Simulation summary

r²SCAN gives RaIrPtO₆ (space group P-31m, No. 162) a density of electronic states g(E) within roughly 0.4 eV on either side of the Fermi level of 0.572 states/eV per atom and an energy relative to the ordered P312 structure of 22.69 meV per atom.
r²SCAN gives Co3Au3Sn2 (space group Pm) (-2% uniaxial strain along [010]) a density of electronic states g(E) within roughly 0.4 eV on either side of the Fermi level of 0.564 states/eV per atom and a largest local spin magnetic moment μ_spin of 1.703 μ_B.
PBEsol gives CuAuLi₈ (space group I4₁/a, No. 88) (biaxial ε∥ = -0.5%, (001) plane) a density of electronic states g(E) within roughly 0.4 eV on either side of the Fermi level of 0.368 states/eV per atom, a strain energy of 0.072 meV per atom and a ⟨σ∥⟩ (tension positive) of -0.176 GPa.
r²SCAN predicts that tantalum disulfide (TaS₂) (space group Pa-3, No. 205) has a density of electronic states g(E) within roughly 0.4 eV on either side of the Fermi level of 0.819 states/eV per atom.
PBEsol gives Au₃AlSbBi (space group P2₁/m, No. 11) a density of electronic states g(E) within roughly 0.4 eV on either side of the Fermi level of 0.369 states/eV per atom.
HSE06 gives SnW3Se5Te3 (space group P3m1) a density of electronic states g(E) within roughly 0.4 eV on either side of the Fermi level of 0.329 states/eV per atom.
LDA gives Hf3PtS4Te4 (space group P2/m) (+3% biaxial strain in the (100) plane) a density of electronic states g(E) within roughly 0.4 eV on either side of the Fermi level of 0.281 states/eV per atom.
HSE06 predicts that PtRuNiSi₃ (space group Pm, No. 6) has a density of electronic states g(E) within roughly 0.4 eV on either side of the Fermi level of 0.160 states/eV per atom.
LDA predicts that ScCo2Sn (space group P4/mmm) (P4/mmm order with 67% unlike pairs) has a density of electronic states g(E) within roughly 0.4 eV on either side of the Fermi level of 0.695 states/eV per atom, a spin polarization near EF of 6.46 % and a largest local spin magnetic moment μ_spin of 0.249 μ_B. In the lab, ScCo2Sn (Fm-3m) shows an ordered moment of 0.55 μB (for Co, magnetization at 5 K).
PBEsol predicts that Zr₆CN₅ (space group C2/m, No. 12) (-2% axial strain in the [010] direction) has a density of electronic states g(E) within roughly 0.4 eV on either side of the Fermi level of 0.281 states/eV per atom, a strain energy of 6.202 meV per atom and a longitudinal stress in uniaxial tension (+) or compression (−) of -8.193 GPa.
PBEsol predicts that Ru₄Rh₂NiAl₇ (space group C2/m, No. 12) (under 3 GPa) has a density of electronic states g(E) within roughly 0.4 eV on either side of the Fermi level of 0.327 states/eV per atom.
BEEF-vdW gives Sc4SiPS2 (space group F222) a density of electronic states g(E) within roughly 0.4 eV on either side of the Fermi level of 0.266 states/eV per atom.